DFT results

With PET-OMat-S (machine-learned potential), we obtain for Co2OTe (space group P3m1, no. 156) (+2.4% axial strain in the [11-20] direction) (remark: doubtful: it relaxed to a cell whose proportions differ from the given one's by over 8%) an average volume per atom of 17 Å³ per atom.

With DFT (PBE), we obtain for Cs2AgAlF6 (space group Fm-3m, no. 225) an average volume per atom of 17 Å³ per atom.

Calculations on cubic lanthanum aluminate (space group Pm-3m, no. 221) with DFT (PBE) yield a theoretical E_g^dir of 3.492 eV. When LaAlO3 (R-3c) is measured, the band gap is 5.6 eV (single crystal, optical measurement).

With LDA (VWN), we obtain for InAlPSb (space group Pmm2) (+1% biaxial strain in the (001) plane) (remark: doubtful: the gap is so narrow that the bands may be crossed or inverted) a theoretical E_gap of 0.1 eV.

Calculations on PbSnSSe (space group Pmm2) (-1.5% biaxial strain in the (001) plane) with r2SCAN meta-GGA yield an elastic strain energy of 3.878 meV per atom and an average of the two in-plane principal stresses (tension taken as positive) of -1.499 GPa.

Calculations on SnSrTi2O6 (space group Fm-3m, no. 225) with DFT (PBEsol) yield a heat of formation of -2.8 eV/atom.

Calculations on a 2D sheet of BiSbSeTe2 with DFT (PBE) (remark: doubtful) yield a VBM depth below vacuum of 5.2 eV.

With DFT-LDA, we obtain for Ni6Ge2P (space group P-62m, no. 189) (pressure: 6 GPa) an electronic density of states near the Fermi level (within about 0.2 eV) of 0.208 states/eV per atom.

With DFT (PBEsol), we obtain for Sr2Pt5Zn5 (space group Amm2) an average volume per atom of 18 Å³ per atom.

With r2SCAN meta-GGA, we obtain for Pd6AlBBi (space group P-6, no. 174) (-3.6% axial strain in the [0001] direction) a theoretical E_gap of 0.0 eV.

With GLLB-SC, we obtain for a 2D sheet of ZrSSe an average electron effective mass of 0.45 m₀.

Calculations on Ba3Sr2Bi3 (space group P-4m2, no. 115) with DFT (PBE) yield a density ρ of 5.771 g/cc, a nearest-neighbor distance averaged over all atoms of 3.596 Å, a unit cell dimension a of 5.034 Å, a unit-cell parameter c of 13.79 Å and an average first-shell bond length around the Sr site of 3.548 Å.

With MACE-MPA-0 (machine-learned potential), we obtain for LuHg (space group Pm-3m) (on the lattice of LuAu) a compression modulus of 104 GPa.

Calculations on vacancy-ordered double perovskite cesium hexachlorostannate with DFT (PBE) yield a lowest zone-center optical phonon frequency (negative if imaginary) of 40.96 cm^-1.

With MACE-MPA-0+D3(BJ) (machine-learned potential), we obtain for SrTiGeO5 (space group P21/c, no. 14) (ε_biax = +1.2% in the (001) plane) an elastic strain energy of 2.503 meV per atom and an average of the two in-plane principal stresses (tension taken as positive) of 2.517 GPa.

With r2SCAN meta-GGA, we obtain for LiTaN2 (space group R-3m, no. 166) a density ρ of 7.175 g/cc, a nearest-neighbor distance averaged over all atoms of 1.923 Å, a unit cell dimension a of 3.142 Å, a unit-cell parameter c of 17.53 Å and an avg. NN distance at the Li site (2 neighbors) of 1.864 Å.

With r2SCAN+D3(BJ), we obtain for Bi2Sb4SeTe8 (space group Cm, no. 8) a shortest Sb–neighbor distance in the first coordination shell of 2.747 Å and a maximum first-shell bond length around antimony of 3.216 Å.

With WC, we obtain for magnesium telluride (space group P63mc, no. 186) a hole effective mass (harmonic mean over directions) of 0.451 m₀.

With PET-OMat-S (machine-learned potential), we obtain for SnSi3 (space group P-4m2) (+2.25% uniaxial strain along [110], other dimensions held) an elastic strain energy of 4.186 meV per atom and an applied uniaxial stress (σ > 0 for tension) of 2.485 GPa.

Calculations on Ba2ZrTiO6 (space group P4mm, no. 99) (ε_biax = -1.5% in the (110) plane) with PET-OMAD-S (machine-learned potential) yield an elastic strain energy of 6.478 meV per atom and an average of the two in-plane principal stresses (tension taken as positive) of -5.211 GPa.

Calculations on Ti2NbRu3 (space group P4/mmm, no. 123) with MACE-MPA-0 (machine-learned potential) yield a heat of formation of -0.6 eV/atom.

Calculations on Be4CdS5 (space group I-4m2, no. 119) with SevenNet-0 (machine-learned potential) yield a Hill-averaged shear modulus G_H of 31.61 GPa, a Young's modulus (Voigt–Reuss–Hill average) of 83.80 GPa, a C11 of 139.3 GPa, a C12 of 36.21 GPa, a C13 of 62.38 GPa and a C33 of 119.8 GPa.

With DFT-LDA, we obtain for SnGeSe2 (space group Pmc21) (-1.5% biaxial strain in the (001) plane) an average electron effective mass of 0.19 m₀.

Calculations on InScO3 (space group C2/m, no. 12) with DFT (PBEsol) yield an average electron effective mass of 0.41 m₀.